With SG4, we obtain for monoclinic Nb<sub>4</sub>NiRu (space group P2/m) a N(E) within ~0.4 eV of E<sub>F</sub> of 1.075 states/eV per atom.
With DFT (PBEsol), we obtain for tetragonal In<sub>6</sub>PAs<sub>3</sub>Sb<sub>2</sub> (space group P-4m2) a bulk modulus B of 52 GPa.
Calculations on tetragonal MgCd<sub>2</sub>Sn (space group P4/mmm) with rev-vdW-DF2 (remark: doubtful) yield an average Fermi velocity of 11.56 10⁵ m/s.
With DFT (PBEsol), we obtain for monoclinic ScInSe<sub>3</sub> (space group P2<sub>1</sub>/m) (remark: without LO-TO splitting) a highest optical phonon frequency at Γ of 283 1/cm.
With DFT (PBEsol), we obtain for trigonal Zr<sub>3</sub>WIn<sub>2</sub>C<sub>2</sub> (space group P3m1) a lowest zone-center optical phonon frequency (negative if imaginary) of 59.72 1/cm, a basal-plane resistivity due to electron-phonon scattering at room temperature of 24.73 μΩ·cm, a phonon-limited electrical resistivity ρ<sub>c</sub> at room temperature of 87.32 μΩ·cm and an electron mean free path at room temperature of 14.36 nm.
With HSE06 hybrid DFT, we obtain for Ba2LaTaO6 (space group C2/m) a calculated min. direct gap of 5.184 eV.
With vdW-DF2, we obtain for cubic Fe (space group Fm-3m) (remark: doubtful) a N(E) within ~0.2 eV of E<sub>F</sub> of 1.926 states/eV per atom and an average Fermi velocity of 3.357 10⁵ m/s.
As measured, Pd3Sn (Pm-3m) has a volume of 15.61 Å³/atom (diffraction). With MS-B86bl, we obtain for orthorhombic Pd<sub>3</sub>Sn (space group Pmmn) a mean atomic volume of 15.9 Å3/atom.
With DFT (PBEsol), we obtain for Hg4STe2Se (space group Cm) a formation energy of -0.15 eV per atom.
Calculations on CdHgSe2 (space group R3m) with rVV10 yield a mean atomic volume of 30.9 Å3/atom.
With HSE06 hybrid DFT, we obtain for triclinic BeCdHg<sub>3</sub>Te<sub>5</sub> (space group P1) a conduction-band effective mass of 0.07 m_e.
Calculations on monoclinic BaCaPdO<sub>4</sub> (space group P2/m) with DFT (PBEsol) yield a formation energy of -1.91 eV per atom.
Calculations on trigonal Ba<sub>2</sub>ZnF<sub>6</sub> (space group P-3m1) (+0.75% uniaxial deformation along [0001]) with DFT (PBEsol) yield a lowest zone-center optical phonon frequency (negative if imaginary) of -63.41 1/cm, a one-third of the trace of the high-frequency dielectric tensor of 2.770, a directionally averaged long-wavelength refractive index of 1.664 and a Δn (n<sub>e</sub> − n<sub>o</sub>) of -0.002.
With SCAN+rVV10, we obtain for tetragonal BeCu<sub>2</sub>Br<sub>4</sub> (space group I-42m) a formation energy of -0.82 eV per atom.
With PET-OMAD-S (machine-learned potential), we obtain for LiAlS2 (space group I-42d) a G<sub>H</sub> of 21.44 GPa, a Young's modulus (Voigt–Reuss–Hill average) of 55.64 GPa, an elastic stiffness c11 of 65.95 GPa, an elastic stiffness c12 of 29.20 GPa, an elastic stiffness c13 of 39.90 GPa and an elastic stiffness c33 of 64.14 GPa.
With HSE06 hybrid DFT, we obtain for tetragonal Y<sub>3</sub>AgZn<sub>2</sub> (space group P4/mmm) a mean atomic volume of 23.4 Å3/atom.
With r2SCAN meta-GGA, we obtain for beta-MoB (space group Cmcm) (+2.4% biaxial strain in the (100) plane) a maximum first-shell Mo–neighbour separation r<sub>max</sub> of 2.585 Å and an ε<sub>zz</sub> (z normal to the (100) plane) of -1.540 %.
With r2SCAN meta-GGA, we obtain for orthorhombic GeS<sub>2</sub> (space group Fdd2) (-0.8% uniaxial deformation along [010]) (remark: without LO-TO splitting) a highest optical phonon frequency at Γ of 434 1/cm.
With r²SCAN+D3(BJ)-ATM, we obtain for tetragonal ZrTiSb (space group P4/nmm) a formation energy of -0.76 eV per atom.
With r2SCAN meta-GGA, we obtain for tetragonal AgHfPd (space group P4/nmm) a formation energy of -0.41 eV per atom.
With DFT-LDA, we obtain for Sr2Si3Al (space group P-6m2) a formation energy of -0.43 eV per atom.
Calculations on rhombohedral H<sub>3</sub>SBr (space group R3m) with PET-OMat-S+D3(BJ) (machine-learned potential) yield a lowest zone-center optical phonon frequency (negative if imaginary) of 118.7 1/cm.
With r2SCAN meta-GGA, we obtain for orthorhombic ZrTi<sub>2</sub>GeO<sub>8</sub> (space group Pmmm) a max. Γ phonon freq. (computed cell) of 860.6 1/cm.
Calculations on tetragonal Rb<sub>2</sub>GeF<sub>4</sub>Br<sub>2</sub> (space group I4/mmm) (biaxially strained by +0.75% in the (100) plane) with r2SCAN meta-GGA yield a mean atomic volume of 25.3 Å3/atom.
Measurements on unstrained PbTe (Fm-3m) find a volume of 33.90 Å³/atom (diffraction). Calculations on hexagonal PbTe (space group P6<sub>3</sub>/mmc) (biaxially strained by -1.2% in the (11-20) plane) with MACE-MPA-0 (machine-learned potential) yield a mean atomic volume of 35.4 Å3/atom.
With r2SCAN meta-GGA, we obtain for tetragonal La<sub>2</sub>RhCuC (space group P4/mmm) a N(E) within ~0.2 eV of E<sub>F</sub> of 0.406 states/eV per atom, a ħω_p (directional average) of 3.890 eV, a bare in-plane plasma frequency ω<sub>p</sub>,ab of 3.691 eV, a Drude plasma energy ħω_p along the c axis of 4.260 eV, a ρ × λ (directional average) of 19.35 10⁻¹⁶ Ω m² and a ρλ perpendicular to the c-axis of 20.84 10⁻¹⁶ Ω m².
Calculations on rhombohedral Ga<sub>7</sub>Sb<sub>5</sub>As<sub>2</sub> (space group R3m) (at 4 gigapascals) with HSE06 hybrid DFT yield a calculated min. direct gap of 0.338 eV.
Calculations on monoclinic Cd<sub>4</sub>Se<sub>3</sub>O (space group Cm) with r2SCAN meta-GGA yield a formation energy of -0.78 eV per atom.
In experiments on MnCo2Al (Fm-3m), the saturation moment per atom is 1 μB. With r²SCAN+SOC, we obtain for L21 MnCo<sub>2</sub>Al a total magnetic moment per atom of 1.04 μB/atom.
With r2SCAN meta-GGA, we obtain for tetragonal Rh<sub>2</sub>FeAl (space group P4/mmm) a N(E) within ~0.2 eV of E<sub>F</sub> of 0.443 states/eV per atom, an average Fermi velocity of 3.164 10⁵ m/s, a near-E<sub>F</sub> spin polarization of -59.71 % and a largest on-site spin moment of 3.402 μB.
With DFT (PBEsol), we obtain for monoclinic Au<sub>2</sub>Ag<sub>8</sub>InSn (space group Cm) a N(E) within ~0.4 eV of E<sub>F</sub> of 0.274 states/eV per atom, a G<sub>H</sub> of 29.38 GPa, a Young's modulus (Voigt–Reuss–Hill average) of 81.08 GPa, a max. Γ phonon freq. (computed cell) of 179.2 1/cm, an enthalpy of mixing ΔH<sub>mix</sub> from the Amm2 end members AuAg<sub>4</sub>Sn and AuAg<sub>4</sub>In of 0.087 meV atom⁻¹ and a Poisson's ratio ν<sub>H</sub> in the Hill approximation of 0.380.
With vdW-DF, we obtain for hexagonal MgYAu<sub>2</sub> (space group P6<sub>3</sub>/mmc) (remark: doubtful: it includes the strain energy of another functional's geometry) a formation energy of -0.79 eV per atom.